DFT results

We ran DFT-PBEsol on tetragonal perovskite TaSrNO2 (+3% (100) biaxial strain) and found that its c-axis length is 8.447 Å, its density ρ is 7.820 g/cm3, its average distance from each atom to its closest neighbor is 2.163 Å, its smallest first-neighbour distance of oxygen is 2.019 Å, its longest O–neighbour distance in the first coordination sphere is 2.037 Å and its ε⊥ (normal to the (100) plane) is -1.893 %. In the lab, unstrained TaSrNO2 (tetragonal perovskite, I4/mcm) shows a = 5.702, c = 8.054 Å.
When RhHfGe in P-62m (+1.5% (0001) biaxial strain) is calculated with DFT-r2SCAN, the N(E) within ~0.2 eV of EF is 0.656 states/eV per atom, the strain energy is 4.595 meV per atom and the average in-plane stress (tensile positive) is 3.100 GPa.
When ordered MnSe0.5Te0.5 in P-4m2 (using the Zn2SeTe cell parameters) is calculated with DFT-PBE, the average electron speed at the Fermi level is 2.413 10⁵ m/s, the electron spin polarization in an energy window around EF is -35.89 % and the largest local spin magnetic moment μ_spin is 4.145 μB.
When Nb2VGeSi5 in I4mm (at a pressure of 6 GPa) is calculated with DFT (LDA), the N(E) within ~0.2 eV of EF is 0.333 states/eV per atom.
We ran GFN1-xTB (tight binding) on InAs (-1.6% (001) biaxial strain) and found that its V/N is 27.9 Å³ per atom. In experiments on unstrained InAs (F-43m), the volume is 27.79 Å³/atom (diffraction).
When Ti2SnPbO6 in P4/mmm (using the PbSnZr2O6 cell parameters) is calculated with DFT-PBE (remark: doubtful), the electron effective mass is 0.76 m0.
We ran PET-OMat-S (machine-learned potential) on PdPtSi2 in Pmc2_1 (biaxially strained by +3% in the (001) plane, cell otherwise fixed) and found that its strain energy is 26.91 meV per atom and its average in-plane stress (tensile positive) is 8.710 GPa.
We ran HSE06@PBE on ordered Ge0.5Si0.5O2 in P2_1 (+3% [100] uniaxial strain, lateral dimensions fixed) and found that its calculated Eg is 6.08 eV.